monoclinic Ba2BiO6Ta, -0.75% uniaxial strain along [001] by CAM-B3LYP → calculated smallest direct gap 6.519 eV, median energy of the optical transitions 11.56 eV [measured: Ba2BiO6Ta (R-3): band gap = 3.2 eV (film, 40 nm, optical absorption)]
Ca8Te3SeF8 in C2/m, on the lattice of Ca8Te3SeH8 by HSE06 → calculated smallest direct gap 2.611 eV